NbPS (Immm) was studied in DFT (PBEsol), where its N(E) within ~0.4 eV of EF equals 0.487 states/eV per atom. Within DFT (PBEsol), Hf2ZrCN2 (I4/mmm, tetragonal) is found to have a N(E) within ~0.2 eV of EF of 0.253 states/eV per atom. The (010) surface of NbWMoC3 (Amm2) (8.9 Å film) was studied in DFT (PBE), where its surface energy equals 3.0 J/m2. Within r2SCAN meta-GGA, YAlF6 (P4/mmm, tetragonal) (remark: doubtful: the cell and its end members may not have kept one structure) is found to have an enthalpy of mixing ΔH_mix from the Pm-3m end members YF3 and AlF3 of 78.98 meV atom⁻¹. A W-on-Mo substitution in Na2MoO4 (Fd-3m, cubic) (1 out of 4) was studied in DFT (PBEsol), where its calculated width of the largest electronic gap close to EF equals 4.455 eV and its calculated energy gap between occupied and unoccupied states equals 4.455 eV. When undoped Na2MoO4 (Fd-3m) is measured, the optical gap is 4.57 eV (absorption edge from [F(R)hv]^2 plot, UV-Vis diffuse reflectance). Within PW91, CoNiB2 (C2/m, monoclinic) (remark: doubtful: it includes the strain energy of another functional's geometry) is found to have an enthalpy of formation of -0.3 eV per atom. A (010) slab of Nb2AsP (Imm2, orthorhombic) (5.1 Å thick film) was studied in DFT-LDA (remark: doubtful: it includes the strain energy of another functional's geometry), where its surface energy equals 2.9 J/m2. A neutral Si vacancy in Ge3Si3N8 (R3) (28-atom cell, from the pure elements) was studied in DFT (PBE) (remark: doubtful: it includes the strain energy of another functional's geometry), where its E_f equals 9.7 eV. Within DFT (PBE), HfNbW2C3 (R3m, rhombohedral) is found to have a N(E) within ~0.4 eV of EF of 0.287 states/eV per atom. Within SevenNet-0 (machine-learned potential), In2ScGaAl4O12 (P1, triclinic) is found to have a Voigt–Reuss–Hill shear modulus of 63.67 GPa, a modulus of elasticity (Hill average) of 166.6 GPa, a maximum zone-centre phonon frequency ω_max of the modelled cell of 761.2 1/cm, an enthalpy of mixing ΔH_mix from the Cm end members InGaAl2O6 and InScAl2O6 of 3.848 meV atom⁻¹, a ν_VRH of 0.308 and a vL (polycrystal) of 7.057 km/s. Within PET-MAD-S 1.6 (machine-learned potential), a neutral Nb vacancy in TiNbCN (R3m) (28-atom cell, from the pure elements) is found to have an E_f of 3.4 eV. Within DFT (PBEsol), a neutral Si vacancy (site 1 of 3) in open-framework Si (Si24) (pure-element reservoirs, 60-atom supercell) is found to have an E_f of 3.6 eV. A (110)-oriented film of FeAl (about 8 Å thick, with rhodium in place of the outermost aluminum) was studied in DFT (PBEsol), where its workfunction equals 4.7 eV. A (10-10)-oriented film of GaAl (around 8 Å thick, {211} surface in the parent cubic setting, substitutional Sn on the outermost Al sites) was studied in DFT (PBEsol), where its mean nearest-neighbour distance equals 2.764 Å, its geometric thickness (center to center of the outermost atoms) equals 7.536 Å and its dNN between a substituted site and the rest of the film equals 2.889 Å. Within DFT (PBEsol), TaSiAs (P4/nmm, tetragonal) is found to have a N(E) within ~0.2 eV of EF of 0.246 states/eV per atom. A (11-20) slab of MgHgZnS3 (P3m1, trigonal) (4.0 Å thick film) was studied in DFT (PBEsol), where its calculated energy gap equals 2.8 eV. A neutral Al monovacancy in cubic Laves phase CeAl2 (24-atom supercell, Ce-rich conditions) was studied in MACE-MPA-0 (machine-learned potential), where its E_f equals 1.1 eV. An ultrathin sheet of InAl2GaSe6 (Cm, monoclinic) (2-layer) was studied in HSE06@PBE, where its calculated minimum direct energy gap equals 1.222 eV. Within DFT (PBE), SiGe3N4O2 (P1) is found to have a me* of 0.37 m0. Within DFT (PBE), a (111)-oriented film of LiZn (about 14 Å thick, with gallium in place of the outermost zinc) is found to have a workfunction of 4.4 eV. Within DFT (PBEsol), Ga3SbS4 (I4/mmm, tetragonal) is found to have an enthalpy of formation of -0.4 eV per atom. Within DFT (PBE), a (110) slab of HfZrO4 (I41/a, tetragonal) (7.2 Å thick film) is found to have a calculated minimum direct energy gap of 3.664 eV. Sc3InN4 (Cmmm) was studied in DFT (PBE), where its mean atomic volume equals 12 Å3/atom. A (11-20) slab of Si4C (R3m, rhombohedral) (3.5 Å thick film) was studied in r2SCAN meta-GGA, where its ionization potential equals 5.2 eV. A Zn-on-Ni substitution in CoNi3Si8 (Pm-3m, cubic) (1 out of 6) was studied in DFT (PBEsol), where its N(E) within ~0.4 eV of EF equals 0.278 states/eV per atom. Within DFT (PBE), a Ta-on-Hf substitution in C14 HfAl2 (P63/mmc, hexagonal) (1 out of 12) is found to have a substitution energy of 0.7 eV. ZrTiC2 (Pmmn, orthorhombic) was studied in r2SCAN meta-GGA, where its calculated energy gap equals 0.0 eV. ZrN (P63/mmc, hexagonal) was studied in DFT (PBEsol), where its mean atomic volume equals 12 Å3/atom. Experiment gives ZrN (Fm-3m) a volume of 11.99 Å³/atom (diffraction). A (100) slab of Co2Si (Pnma, orthorhombic) (7.3 Å thick film) was studied in DFT (PBE), where its magnetization M equals 0.5 μB per atom. Cu2InGaO4 (Pnnm) was studied in DFT (PBE), where its K0 equals 132 GPa. PdNiGeSi (P21/m) was studied in DFT (PBE), where its shortest interatomic distance equals 2.356 Å. Within DFT (PBEsol), bridgmanite (MgSiO3) is found to have a mean atomic volume of 8 Å3/atom. As measured, it has a volume of 8.14 Å³/atom (298 K, diffraction).